First-principles data

r2SCAN meta-GGA run on orthorhombic Cu2SiS3 (Cmc2_1) finished: mean atomic volume = 17.4 Å^3/atom
DFT-LDA run on monoclinic Ga5N2PAs2 (Cm) finished: mean atomic volume = 16.7 Å^3/atom
DFT (PBEsol) run on monoclinic BaSrMgB2S6 (Cm), (100)-plane biaxial strain: -1% finished: mean atomic volume = 20.9 Å^3/atom
r2SCAN meta-GGA run on tetragonal TiPtAg (P4/nmm) finished: mean atomic volume = 16.3 Å^3/atom
r2SCAN meta-GGA run on orthorhombic AlB3P2As2 (Cmm2) finished: mean atomic volume = 14.9 Å^3/atom
r2SCAN+D4 run on rhombohedral InGa4PAs4 (R3m), (0001)-plane biaxial strain: +0.75% finished: mean atomic volume = 23.3 Å^3/atom
r2SCAN+D3(BJ) run on trigonal Sr3SSe2 (P-3m1), external pressure of 1 GPa finished: mean atomic volume = 28.7 Å^3/atom
DFT (PBEsol) run on orthorhombic In4As3Sb (Pmm2) finished: mean atomic volume = 29.7 Å^3/atom
vdW-DF-cx run on rhombohedral Mg7S2Se3Te2 (R3m) finished: mean atomic volume = 27.2 Å^3/atom
r2SCAN meta-GGA run on SrAg2Se2 (I4/mmm) finished: mean atomic volume = 23.6 Å^3/atom
SevenNet-l3i5 (machine-learned potential) run on BaPdGe3 (I4mm), -2% uniaxial strain along [110] finished: mean atomic volume = 22.4 Å^3/atom
HSE06 hybrid DFT run on orthorhombic CuAl (Amm2) finished: mean atomic volume = 15.0 Å^3/atom; vs experimental value: CuAl (C2/m): volume 14.03 Å³/atom (diffraction)
r2SCAN meta-GGA run on rhombohedral Ga4BAs5 (R3m), uniaxial strain ∥ [11-20]: -1% finished: mean atomic volume = 20.8 Å^3/atom
PET-OMat-S+D3(BJ) (machine-learned potential) run on hexagonal BaBr2 (P-62m) finished: mean atomic volume = 33.8 Å^3/atom; vs experimental value: BaBr2 (Pnma): volume 33.90 Å³/atom (diffraction)
DFT (PBEsol) run on ScCdPt2In2 (P-4m2) finished: mean atomic volume = 21.4 Å^3/atom
PBEsol+D3(BJ) run on monoclinic PS2 (C2/m) finished: mean atomic volume = 17.0 Å^3/atom
MACE-MPA-0 (machine-learned potential) run on orthorhombic TiTa2Ge2Si4 (C222) finished: mean atomic volume = 14.9 Å^3/atom
PET-MAD-S 1.6 (machine-learned potential) run on tetragonal Li2InGaS4 (I-4), external pressure of 8 GPa finished: mean atomic volume = 18.6 Å^3/atom
r2SCAN+rVV10 run on Mo4S2Se5Te (P3m1) finished: mean atomic volume = 20.5 Å^3/atom
DFT-LDA run on BaCaAuAg (F-43m) finished: mean atomic volume = 26.4 Å^3/atom
HSE06 hybrid DFT run on orthorhombic Ga5PBi3Sb (Imm2) finished: mean atomic volume = 28.8 Å^3/atom
SevenNet-l3i5 (machine-learned potential) run on cubic InTe (Fm-3m) finished: mean atomic volume = 31.1 Å^3/atom; vs experimental value: volume 29.22 Å³/atom (diffraction)
DFT (PBEsol) run on trigonal LaSnSbSe6 (P312) finished: mean atomic volume = 28.6 Å^3/atom
GFN1-xTB (tight binding) run on orthorhombic Sn3Si2Ge (Imm2) finished: mean atomic volume = 27.5 Å^3/atom
SevenNet-0 (machine-learned potential) run on orthorhombic FeAlGa (Fdd2) finished: mean atomic volume = 13.0 Å^3/atom
SevenNet-0 (machine-learned potential) run on tetragonal MgBe2ZnS4 (P-42m) finished: mean atomic volume = 17.9 Å^3/atom
HSE06 hybrid DFT run on orthorhombic SrAl2PtPb (Fmm2) finished: mean atomic volume = 22.9 Å^3/atom
vdW-DF2 run on orthorhombic BaSr3S4 (Cmmm) finished: mean atomic volume = 30.5 Å^3/atom
rev-vdW-DF2 run on hexagonal MoTaC2 (P6_3/mmc) finished: mean atomic volume = 11.0 Å^3/atom
vdW-DF-cx run on orthorhombic Si7C (Amm2) finished: mean atomic volume = 17.7 Å^3/atom
r2SCAN+SOC run on tetragonal YPt3P (P4mm), (001)-plane biaxial strain: -3% finished: mean atomic volume = 16.7 Å^3/atom
rSCAN run on hexagonal Nb4AlSiC2 (P-6m2) finished: mean atomic volume = 14.2 Å^3/atom